Calculated properties

Formula & Space group & Method & Bulk modulus K [GPa] & lab value \\
\hline
Ca2TiSnO6 (calcium titanium tin oxide) & P4/mmm & MACE-MPA-0 (machine-learned potential) & 169 & - \\
Mg4TeS3 & Pm-3m & PET-OMAD-S (machine-learned potential) & 65 & - \\
Cs4RbCa2As3 (cesium rubidium calcium arsenide) & I4/mmm & DFT (PBE) & 17 & - \\
Sn3ZnO4 (tin zinc oxide) & Pmm2 & MACE-MPA-0+D3(BJ) (machine-learned potential) & 42 & - \\
In5GaSb5As & Cm & SevenNet-l3i5+D3(BJ) (machine-learned potential) & 43 & - \\
TaNbP2 (tantalum niobium phosphide) & Cm & SevenNet-l3i5 (machine-learned potential) & 202 & - \\
TiVMnFe & P4mm & PET-OMat-S (machine-learned potential) & 199 & - \\
intermetallic PdNi & P-6m2 & DFT (PBE) & 171 & - \\
Pt3Pd3SiGe2 & P-6 & PET-OMat-S (machine-learned potential) & 173 & - \\
Zn5S2Se2Te & R3m & Stillinger-Weber (force field) & 90 & - \\
YAl3N4 & Cmmm & PET-OMat-S (machine-learned potential) & 202 & - \\
AlGa2N3 (aluminum gallium nitride) & Cmc21 & r2SCAN+D3(BJ) & 206 & - \\
WRuAl & P-62m & PET-OMat-S (machine-learned potential) & 205 & - \\
bcc elemental barium & - & DFT (PBE) & 9 & bulk modulus 9.6 GPa (bcc) \\
HfZrGe2O8 & P2 & DFT (PBEsol) & 180 & - \\
Al4SbAs3 & P-43m & r2SCAN+D3(BJ) & 72 & - \\
TaMoS4 & P-6m2 & r2SCAN+rVV10 & 57 & - \\
Ga6TeSe3S2 & Cm & PET-MAD-S 1.6+D3(BJ) (machine-learned potential) & 31 & - \\
intermetallic Ti2TaNbCo12 & I4/mmm & PET-OMat-S (machine-learned potential) & 204 & - \\
zinc-blende aluminium nitride & - & PET-OMat-S (machine-learned potential) & 190 & AlN (P63mc): bulk modulus 201 GPa (ceramic, hot pressed, 1% porosity) \\
Pb4SOSeTe & P2/m & DFT (PBE) & 37 & - \\
ZnCuAl4O8 (zinc copper aluminum oxide) & F-43m & SevenNet-0 (machine-learned potential) & 183 & - \\
intermetallic Ta2WMo2 & Fmmm & EAM (force field) & 244 & - \\
intermetallic Ni2Cu3 & Immm & EAM (force field) & 154 & - \\
TiNbGeSi3 & C2 & PET-OMAD-S (machine-learned potential) & 146 & - \\
In2Ga2As3Sb & Pm & PET-MAD-S 1.6 (machine-learned potential) & 54 & - \\
cubic cadmium(II) selenide & F-43m & optB88-vdW & 46 & CdSe (wurtzite, P63mc): bulk modulus 53 GPa \\
HfNb2Zr3Zn6 & Cmm2 & SevenNet-0 (machine-learned potential) & 75 & - \\
In3PAs2 & I-4m2 & DFT (PBEsol) & 59 & - \\
TaNb4VN6 & P-6 & MACE-MPA-0 (machine-learned potential) & 266 & - \\
Co2PtNiSi4 (cobalt platinum nickel silicide) & Pm & PET-OMat-S (machine-learned potential) & 180 & - \\
K2MgH2F2 & I4/mmm & SevenNet-l3i5 (machine-learned potential) & 24 & - \\